Computed values

NaLiCu$_2$Se$_2$ (P4mm, no. 99), ε_[001] = +3%, uniaxial | GW (G0W0 from PBE) | calculated VBM–CBM gap: 0.80 eV
Sn$_2$SeS, two-dimensional crystal, cell parameters taken from Ge$_2$SeS | PBE | electron affinity: 2.98 eV
TiVGe$_4$ (F222, no. 22), -0.8% equibiaxial strain in (001) | PBEsol | volume: 14.7 Å³ per atom
ScGe$_2$SbTe$_5$ (P3m1, no. 156) | rev-vdW-DF2 | m$_h$* (harmonic average over directions): 0.122 m₀
beta-Li$_3$Sb | LDA | volume: 16.4 Å³ per atom [expt.: volume = 17.75 Å³/atom (diffraction)]
MgCu$_6$Zn (P4/mmm, no. 123) | PET-OMAD-S (machine-learned potential) | volume: 12.3 Å³ per atom
Sc$_3$RuC$_4$ (Immm, no. 71) | r2SCAN | D(E) averaged from about 0.2 eV below to about 0.2 eV above E$_F$: 0.329 states/eV per atom
Zr$_4$CAs$_4$ (I4/mmm, no. 139) | PBEsol | volume: 25.8 Å³ per atom
Mn$_5$C$_2$ (C2/c, no. 15), +3% equibiaxial strain in (001) | MACE-MPA-0 (machine-learned potential) | volume: 9.4 Å³ per atom [expt.: unstrained Mn5C2 (C2/c): volume = 9.66 Å³/atom (298 K, diffraction)]
Zr$_2$TiVSi$_4$ (Pmm2, no. 25), at 3 GPa | MACE-MPA-0 (machine-learned potential) | volume: 15.9 Å³ per atom
TaMo$_2$ (Fmmm, no. 69), -0.75% equibiaxial strain in (001) | MACE-MPA-0 (machine-learned potential) | ΔE vs. the undeformed cell: 2.532 meV per atom | average in-plane normal stress (+ tensile, − compressive): -3.315 GPa
WTeO6 (P21/c) | PBEsol | relative total energy (P4mm phase taken as zero): -38.56 meV per atom
Ag$_2$As$_2$SnS$_6$ (P-3, no. 147) | rev-vdW-DF2 (remark: doubtful: it relaxed to a cell whose proportions differ from the given one's by over 8%) | enthalpy of formation: -0.27 eV/atom
Ga$_5$PAs$_3$Sb (Cm, no. 8) | GFN1-xTB (tight binding) | volume: 24.6 Å³ per atom
NaLaZr2O6 (I-42m), +1.5% biaxial strain in the (001) plane | SevenNet-0 (machine-learned potential) | volume: 14.3 Å³ per atom
ZrMoS4 (P-6m2), +1.6% uniaxial strain along [0001], other dimensions held | PBE+D3(BJ) | ΔE vs. the undeformed cell: 0.621 meV per atom | uniaxial stress (tension positive): 0.794 GPa